DFT results

Al1 In1 O3 in #155, -0.5% (0001) biaxial strain / PBEsol / lattice constant a: 5.163 Å / unit cell dimension c: 13.65 Å / theoretical density: 6.004 g/cm^3 / ⟨dNN⟩: 1.966 Å / shortest In–neighbor distance in the first coordination shell: 2.071 Å / d_max from In to its first coordination shell: 2.277 Å
CsKAgInCl6 in I-4m2 / PBEsol / lattice constant a: 7.302 Å / unit cell dimension c: 10.32 Å / theoretical density: 3.666 g/cm^3 / ⟨dNN⟩: 2.760 Å
Al3 B1 Ga2 N6 in #157 / PBEsol / lattice constant a: 5.277 Å / unit cell dimension c: 4.899 Å / theoretical density: 4.430 g/cm^3 / ⟨dNN⟩: 1.771 Å / shortest Ga–neighbor distance in the first coordination shell: 1.945 Å / d_max from Ga to its first coordination shell: 1.978 Å
Cd3PSb in P3m1, at 2 GPa / PBEsol / lattice constant a: 4.275 Å / unit cell dimension c: 7.211 Å / theoretical density: 7.131 g/cm^3 / ⟨dNN⟩: 2.732 Å
Ni9 Sb1 Sn2 in #139 / PBE / lattice constant a: 3.797 Å / unit cell dimension c: 21.68 Å / theoretical density: 9.432 g/cm^3 / ⟨dNN⟩: 2.613 Å / shortest Sn–neighbor distance in the first coordination shell: 2.625 Å / d_max from Sn to its first coordination shell: 2.685 Å
Sn2SeTe in Cm, +0.75% uniaxial strain along [001] / PBEsol / lattice constant a: 13.61 Å / b lattice parameter: 6.131 Å / unit cell dimension c: 8.709 Å / theoretical density: 6.424 g/cm^3 / ⟨dNN⟩: 2.994 Å / shortest Te–neighbor distance in the first coordination shell: 3.067 Å
Au1 Br1 in #138, -2.4% (001) biaxial strain / PBE+D3(BJ) / lattice constant a: 4.104 Å / unit cell dimension c: 12.72 Å / theoretical density: 8.584 g/cm^3 / ⟨dNN⟩: 2.499 Å / shortest Br–neighbor distance in the first coordination shell: 2.499 Å / d_max from Br to its first coordination shell: 2.499 Å [expt.: unstrained Au1 Br1 (P42/ncm): a = 4.296, c = 12.146 Å (diffraction); unstrained Au1 Br1 (phase not stated): density = 7.9 g/cm³]
Hg1 S3 Te1 Zn3 in #8 / PBEsol / lattice constant a: 14.92 Å / b lattice parameter: 3.956 Å / unit cell dimension c: 6.890 Å / theoretical density: 5.697 g/cm^3 / ⟨dNN⟩: 2.405 Å / β (conventional cell): 117.2 deg
high quartz (SiO2), +0.5% (0001) biaxial strain / PBEsol / lattice constant a: 5.109 Å / unit cell dimension c: 5.529 Å / theoretical density: 2.395 g/cm^3 / ⟨dNN⟩: 1.618 Å / shortest Si–neighbor distance in the first coordination shell: 1.618 Å / d_max from Si to its first coordination shell: 1.618 Å [expt.: unstrained SiO2 (β-quartz, P6222): a = 5.01, c = 5.47 Å (high-temperature phase), density = 2.53 g/cm³]
Li1 Mg14 O16 Sb1 in #123, -1.5% (110) biaxial strain / PBEsol / lattice constant a: 8.523 Å / unit cell dimension c: 4.218 Å / theoretical density: 3.930 g/cm^3 / ⟨dNN⟩: 2.049 Å / shortest Sb–neighbor distance in the first coordination shell: 2.109 Å / d_max from Sb to its first coordination shell: 2.235 Å
Bi2 Hf1 O6 Pb1 in #148, 3 GPa / PBEsol / lattice constant a: 6.167 Å / unit cell dimension c: 14.13 Å / theoretical density: 9.629 g/cm^3 / ⟨dNN⟩: 2.166 Å / mean Bi-site bond distance (CN = 6): 2.374 Å
BaCaMnF6 in Aea2 / PBE+U / lattice constant a: 5.755 Å / b lattice parameter: 5.747 Å / unit cell dimension c: 17.19 Å
IrPtNi2Si4 in Pm, +0.5% uniaxial strain along [001] / r2SCAN / lattice constant a: 5.285 Å / b lattice parameter: 3.472 Å / unit cell dimension c: 5.863 Å / theoretical density: 9.523 g/cm^3 / ⟨dNN⟩: 2.351 Å / shortest Ir–neighbor distance in the first coordination shell: 2.324 Å
Fe1 O7 Sb1 Y2 in #74 / PBE+U / lattice constant a: 7.243 Å / b lattice parameter: 7.371 Å / unit cell dimension c: 10.30 Å
C1 Ni2 S2 Te1 in #4, -1% (001) biaxial strain / PBE / lattice constant a: 5.296 Å / b lattice parameter: 5.881 Å / unit cell dimension c: 6.076 Å / theoretical density: 5.650 g/cm^3 / ⟨dNN⟩: 2.019 Å / shortest C–neighbor distance in the first coordination shell: 1.713 Å
WS2 in P63/mmc, +3% biaxial strain in the (0001) plane / PBE+D3(BJ) / lattice constant a: 3.248 Å / unit cell dimension c: 12.02 Å / theoretical density: 7.499 g/cm^3 / ⟨dNN⟩: 2.428 Å / shortest W–neighbor distance in the first coordination shell: 2.428 Å / d_max from W to its first coordination shell: 2.428 Å [expt.: unstrained WS2 (molybdenite, P63/mmc): density = 7.7325 g/cm³ (299 K, X-ray diffraction); unstrained WS2 (tungstenite, P63/mmc): a = 3.154, c = 12.362 Å]